DFT results

Sr₃GaN₃ (P6₃/m, No. 176) by r²SCAN → volume 19.2 Å3/atom; vs experimental value: volume 19.25 Å³/atom (235 K, diffraction)
Cu₅Mn₂O₂(PO₄)₄ (C2, No. 5) by r2SCAN+U → volume 11.3 Å3/atom
Mg₂NiRhP₂ (Ibam, No. 72) by r²SCAN → volume 14.8 Å3/atom
RaY2NiO5 (Immm) by r2SCAN+U → volume 14.0 Å3/atom
Co₂AgZn₃ (Cmmm, No. 65) by r²SCAN → volume 13.3 Å3/atom
Pb₂FePuO₈ (Cmmm, No. 65) by r²SCAN → volume 13.4 Å3/atom
Nb₂MoAu (P4/mmm, No. 123) by r²SCAN → volume 17.2 Å3/atom
AlPO₄ (P2₁, No. 4) by r²SCAN → volume 15.3 Å3/atom; vs experimental value: AlPO4 (P3121): volume 12.89 Å³/atom (diffraction)
AgGeO(AsO4) (C2/c) by r²SCAN → volume 11.5 Å3/atom
CaAgSn2 (Cmcm) by r²SCAN → volume 26.5 Å3/atom
ZrFeZn₄ (F4̄3m, No. 216) by r²SCAN → volume 14.7 Å3/atom
HfPtAu (P4/nmm, No. 129) by r²SCAN → volume 17.8 Å3/atom
C8H9NO3 (P-1) by r2SCAN+rVV10 → volume 8.5 Å3/atom; vs experimental value: volume 9.13 Å³/atom (150 K, diffraction)
Ta3CoB7 (Cmcm) by r²SCAN → volume 8.9 Å3/atom
Pd3Pt2Bi2 (C2/m) by r²SCAN → volume 19.0 Å3/atom
Cu3Zn2 (R-3m) by r²SCAN → volume 12.3 Å3/atom